compound  space group  case  measured  method  remark  result
Cu2AgCo  P2, #3  -  -  PW91  -  density of states within about 0.2 eV of the Fermi level 0.832 states/eV per atom; spin polarisation near the Fermi level -60.36 %; largest spin moment on one atom 1.495 μB
Ni4Pd2Pt3Fe3  Pmm2, #25  -  -  EAM (force field)  -  lowest optical phonon at the zone centre (negative if imaginary) 74.58 cm⁻¹
FeCoMn2  P4/mmm, #123  -  -  LDA  -  calculated band gap 0.0 eV
NiPdCoFe3  Amm2, #38  -  -  r2SCAN  -  calculated band gap 0.0 eV
YScN2  P3m1, #156  -  -  MACE-MPA-0 (machine-learned potential)  doubtful  lowest optical phonon at the zone centre (negative if imaginary) 47.41 cm⁻¹
ordered LaRu3Si0.5Ge1.5  P-6m2, #187  (0001) biaxial strain, ε = -2.4%  -  PBEsol  doubtful  energy relative to the unstrained cell 18.48 meV/atom
OsSbS  P21/c  +1.5% uniaxial strain along [100]  unstrained OsSbS (P21/c): band gap = 1.2 eV (powder, 300 K, handbook value)  LDA  -  calculated band gap 1.1 eV
Ba3Sn2O7  I4/mmm  -  -  PBEsol  -  energy of formation -2.4 eV/atom